Computed values

[HSE06] ZrAlGa2 (No. 123) (remark: without LO-TO splitting): highest zone-center phonon frequency = 290 cm-1
[PBEsol] BaB2GeO6 (No. 148): static dielectric constant = 10.5
[HSE06+D3(BJ)] InHSe (No. 2): volume = 23.2 Å³/atom
[r2SCAN+D3(BJ)] Al2Te5 (No. 36), +2% equibiaxial strain in (001), other strain components zero: energy relative to the unstrained cell = 4.753 meV/atom, mean in-plane stress, positive in tension = 1.095 GPa
[SCAN] W2ZnSi3 (No. 99): volume = 13.7 Å³/atom
[r2SCAN] Rb2Li2CaZnSe4 (No. 21), strained +1.12% in shear between [010] and [001]: static dielectric constant = 9.9
[r2SCAN+SOC] Pt3Cu (No. 123): density of states within about 0.4 eV of the Fermi level = 1.112 states/eV per atom
[r2SCAN] SrCoSi (No. 129): volume = 22.9 Å³/atom
[HISS] Hf2PTe2 (No. 12): density of states within about 0.4 eV of the Fermi level = 0.241 states/eV per atom
[LDA] SrTiSb (No. 139), constrained to the SrScSb lattice: density of states within about 0.2 eV of the Fermi level = 1.347 states/eV per atom, spin polarisation near the Fermi level = -5.01 %, largest spin moment on one atom = 0.459 μB
[Stillinger-Weber (force field)] Cd5ZnTe3SSe2 (No. 8): bulk modulus = 51 GPa
[LDA] SrZn2Ge2 (No. 164): calculated band gap = 0.00 eV; vs measured: SrZn2Ge2 (I4/mmm): band gap = 0 eV (metallic, no gap)
[TASK] elpasolite Cs2AgBiBr6, at 4 GPa: mean electron effective mass = 0.30 m_e
[r2SCAN] In2Ga2BN5 (No. 160): volume = 11.9 Å³/atom
[optB88-vdW] Ca2AlSi (No. 38): density of states within about 0.2 eV of the Fermi level = 0.348 states/eV per atom, mean Fermi velocity = 3.929 10⁵ m/s
[PBEsol+DMFT] Mn2GeS4 (I-42m), on the lattice of Mn2GeSe4: largest lasting moment of a d shell in the paramagnet = 4.736 μB, largest instantaneous moment of a d shell = 4.764 μB
[MACE-MPA-0 (machine-learned potential)] Pb2MgN6C6O6 (No. 148), constrained to the Ba2MgN6C6O6 lattice (remark: without LO-TO splitting): highest zone-center phonon frequency = 1460 cm-1
[HSE06] MgCdHgSe3 (Cm): calculated smallest direct gap = 1.538 eV
[PBEsol] SrRhO6I (P312): elastic constant C13 = 57.96 GPa, elastic constant C33 = 110.3 GPa, elastic constant C44 = 42.17 GPa, Poisson's ratio (Hill average) = 0.304, longitudinal speed of sound in a polycrystal = 5.466 km/s, transverse speed of sound in a polycrystal = 2.898 km/s
[DD-RSH-CAM] HfSi2GeO8 (No. 65): calculated smallest direct gap = 6.632 eV
[HSE06] ScPtRh2 (P4/mmm), at 10 GPa: lowest optical phonon at the zone centre (negative if imaginary) = 164.6 cm⁻¹
[PBEsol] rhombohedral Ni3C, (10-10) biaxial strain, ε = +1%: density of states within about 0.2 eV of the Fermi level = 0.659 states/eV per atom, energy relative to the unstrained cell = 1.567 meV/atom, mean in-plane stress, positive in tension = 2.655 GPa
[WC] ordered Ta1.5Nb0.5Mo (No. 123): density of states within about 0.2 eV of the Fermi level = 0.936 states/eV per atom
[MACE-MPA-0 (machine-learned potential)] YHfAl (P4/nmm): volume = 24.3 Å³/atom
[PBEsol] A15 Ta3Au: lowest optical phonon at the zone centre (negative if imaginary) = 74.24 cm⁻¹
[optB86b-vdW] D03 Mn3Ga: net magnetic moment = 0.01 μB/atom; vs measured: Mn3Ga (cubic D0_3, Fm-3m): saturation moment per atom = 0.133 μB (film, 300 K, on V-buffered MgO, possible atomic disorder)
[PET-MAD-S 1.6 (machine-learned potential)] V2W3N5 (No. 187): volume = 9.6 Å³/atom
[PBEsol+U] KLaTi2O6 (No. 44), constrained to the KLaSn2O6 lattice: calculated band gap = 2.38 eV
[LDA] MgLuYAl (No. 216) (remark: without LO-TO splitting): highest zone-center phonon frequency = 248 cm-1
[r2SCAN] La2Pd2SiAs (No. 187), at 2 GPa: lowest optical phonon at the zone centre (negative if imaginary) = 49.40 cm⁻¹
[PBEsol] MgZn4Te5 (I-4m2): bulk modulus = 47 GPa
[HISS] Hf3Ti2In (No. 65): density of states within about 0.2 eV of the Fermi level = 0.736 states/eV per atom